[rVV10] Sn5Ge3O8 in Imm2, +2.25% biaxial strain in the (001) plane: atomic volume = 17.8 Å^3/atom
[PBEsol] YIn₄N₅ in I4/m, tetragonal, -0.75% (001) biaxial strain: atomic volume = 12.8 Å^3/atom
[PET-OMat-S (machine-learned potential)] B1 CdO, external pressure of 6 GPa: atomic volume = 13.1 Å^3/atom [observed: CdO (Fm-3m) at ambient pressure: volume 12.95 Å³/atom (diffraction)]
[PBEsol] ordered GaAs₀.₈Sb₀.₂ in Cm, monoclinic: atomic volume = 24.1 Å^3/atom
[r²SCAN] AgCu₂In in F4̄3m, cubic: atomic volume = 15.4 Å^3/atom
[RPBE] GaAlCO in P3m1, at 20 GPa: atomic volume = 11.2 Å^3/atom
[PBEsol] TaSi₄CGe₄ in R3m, rhombohedral: atomic volume = 19.6 Å^3/atom
[PET-MAD-S 1.6 (machine-learned potential)] InGaSbBi in R3m, rhombohedral: atomic volume = 33.7 Å^3/atom
[PET-MAD-S 1.6 (machine-learned potential)] ThRu₃Si₂ in P6/mmm, hexagonal: atomic volume = 16.3 Å^3/atom
[PET-OMat-S (machine-learned potential)] cubic CsSnBr₃ in Pm3̄m, cubic, [110] axis strained uniaxially by -1%: atomic volume = 41.0 Å^3/atom
[PBEsol] AlIn₃SbN₃ in R3m, rhombohedral: atomic volume = 17.9 Å^3/atom
[SevenNet-0 (machine-learned potential)] In₂Au₂O₃S₃ in C2, monoclinic, +1% (100) biaxial strain: atomic volume = 19.3 Å^3/atom
[PBE] PbHfO₂S in P4/mmm, tetragonal, external pressure of 3 GPa: atomic volume = 17.3 Å^3/atom
[MACE-MPA-0 (machine-learned potential)] ordered Rb₀.₅K₀.₅Au in Fm3̄m, cubic, external pressure of 3 GPa: atomic volume = 29.4 Å^3/atom
[r2SCAN+D3(BJ)-ATM] alpha-V2O5 in Pmmn: atomic volume = 12.5 Å^3/atom [observed: volume 12.80 Å³/atom (292 K, diffraction)]
[EAM (force field)] Pt₂Al₃ in P3̄m1, trigonal: atomic volume = 16.4 Å^3/atom